Calculated properties

Formula	Symmetry	Case	Functional	Remark	Result	observed
Ga₆O₁₂SeSr₄	I4̄3m, cubic	-	r2SCAN	-	density 3.98 g/cm³; energy above competing phases 42 meV/atom; cohesive energy 5.06 eV/atom	-
Ba3La4O9	R3	-	HSE06	-	calculated least direct gap 4.38 eV	-
Lu2Ni2In	Cmmm	(010) surface	PET-MAD	-	adsorption energy of whole H2 by a learned potential, which relaxed the structures -0.06 eV	-
SmNiGa	Pnma	-	r2SCAN	-	density 8.36 g/cm³; energy above competing phases -16 meV/atom; states at Fermi level 0.59 per eV per atom	-
Gd2Al3Si4	Cmce	(101) surface	r2SCAN	on (101), next to Gd and Si	barrier to splitting adsorbed H2 in r2SCAN 0.43 eV; barrier to splitting gaseous H2 in r2SCAN 0.257 eV; transition-state energy for splitting H2 in r2SCAN 0.26 eV	-
lithium iron tungsten oxide (Li₂Fe₂W₃O₁₂)	Pbcn, orthorhombic	-	r2SCAN	-	shear modulus 23 GPa; Young's modulus 61 GPa	-
Gd₂Tl intermetallic	P6₃/mmc, hexagonal	-	r2SCAN	-	energy of the cheapest swap of two unlike atoms 1.58 eV	-
LaMg6Ag4	P-6m2	-	r2SCAN	-	density 5.02 g/cm³; energy above competing phases 21 meV/atom; cohesive energy 2.53 eV/atom; states at Fermi level 0.51 per eV per atom	-
rubidium mercury selenide (Rb₂Hg₃Se₄)	Ibam, orthorhombic	face: (1 0 1)	r²SCAN+rVV10, with faces that a learned potential relaxed and DFT didn't	-	formation energy of a 5 nm particle, from slabs that a learned potential relaxed and DFT didn't -0.637 eV per atom	-
scandium chromium oxide (Sc₃CrO₆)	R3̄, rhombohedral	neutral Sc-site vacancy, Sc-rich regime	r2SCAN	-	defect formation energy 10.23 eV	-
lanthanum gallium tungsten oxide (La₇Ga₁₆WO₃₆)	Cm, monoclinic	-	r2SCAN	the magnetic order is undecided	largest atomic moment 1.20 μB; magnetisation 0.05 T; lead of parallel spins over the best other order 0.0 meV per magnetic atom	-
niobium nickel silicide (Nb₄NiSi)	P4/mcc, tetragonal	(1 0 1) slab, non-spin-polarized	r2SCAN	-	surface energy 2.58 J/m2	-
RbHg(NO3)Br2	P63/mmc	-	r²SCAN+rVV10	-	electrons' distance to the next band at their edge 0.21 eV; holes' least distance to the next band, among the states near their edge 0.00 eV; hole mass in the lightest direction 37.29 mₑ; hole mass in the heaviest direction 39.7 mₑ; distance from the holes' edge to the other spin's 0.00 eV; holes' distance to the next band at their edge 0.06 eV	-
bixbyite In₂O₃	Ia3̄, cubic	Ge replacing In	a hydrogen-like model (on r²SCAN's band mass)	a hydrogen-like estimate	defect's deepest level by HSE06, from the nearer band edge 0.03 eV; Ge's donor level below the conduction-band bottom, by HSE06 0.03 eV	-
BeCdGe₂P₄	I4̄2m, tetragonal	-	HSE06	-	calculated least direct gap 1.07 eV; density 4.11 g/cm³	-
Sr2ZnS3	Pnma	-	HSE06	-	calculated band gap 3.37 eV	-
barium niobium nitride (Ba₂NbN₃)	C2/c, monoclinic	neutral N-site vacancy	r2SCAN	-	change of the net moment by a vacancy 1 μB	-
O₂₈SbTa₇Zn₈	Cm, monoclinic	-	r²SCANh	-	energy of formation -2.37 eV/atom	-
1T-ZrS2	P-3m1	(0001) surface	r²SCAN+D4	-	ionization energy 6.77 eV	ZrS2 (P-3m1): ionisation energy 6.9 eV (single crystal, (001) face, photoemission threshold)
titanium antimonide (Ti₅Sb₃)	P6₃/mcm, hexagonal	-	r²SCAN+rVV10	-	density 6.68 g/cm³; energy above competing phases 16 meV/atom; cohesive energy 4.69 eV/atom; states at Fermi level 0.68 per eV per atom	-
lithium uranium oxide (Li₃UO₄)	I4/mmm, tetragonal	gap: HSE06, wavelength: 589, thickness: 500	an independent-particle absorption spectrum (r²SCAN, shifted to HSE06's gap)	-	calculated height of the onset of absorption above the band gap 0.60 eV; refractive index at 589 nm 1.93; birefringence at 589 nm 0.103	-
zirconium nickel carbide (Zr₃Ni₃C)	Fd3̄m, cubic	(1 0 0) slab, non-spin-polarized	r2SCAN	-	surface energy 2.30 J/m2	-
yttrium scandium oxide (Y₂Sc₂O)	P4/mmm, tetragonal	-	r2SCAN	-	volume 21.9 Å³/atom	-
lutetium bismuth oxide (LuBi₃O₆)	R3̄, rhombohedral	-	r2SCAN	-	density 8.86 g/cm³; energy above competing phases 66 meV/atom; cohesive energy 4.65 eV/atom	-
Ge3Sb2O9	P63/m	-	r²SCAN+rVV10	-	lowest optical vibration at Γ 66 cm⁻¹; highest vibration at Γ, with the longitudinal shift 928 cm⁻¹; static permittivity across the layers 6.87	-
Ba₅O₂Sb₂	Ima2, orthorhombic	-	r2SCAN	-	energy of formation -1.98 eV/atom	-
Ba5Ti2N6	P-1	-	HSE06	-	calculated band gap 2.41 eV	-
O₂₈P₈WZr₃	P1, triclinic	-	HSE06	-	calculated least direct gap 1.93 eV	-
lanthanum gallium oxide (La₅Ga₃O)	P4/ncc, tetragonal	non-spin-polarized	r2SCAN	-	energy of formation -1.16 eV/atom	-
CoRu3	P-6m2	-	r2SCAN	-	density 11.62 g/cm³; energy above competing phases 108 meV/atom; cohesive energy 5.80 eV/atom; states at Fermi level 0.81 per eV per atom	-
β-BeLi₂O₄Si	-	-	r²SCAN+rVV10	-	mean electron mass 0.57 m_e	-
yttrium aluminum oxide (YAl₃O₆)	C2/c, monoclinic	-	HSE06	-	calculated least direct gap 6.54 eV	-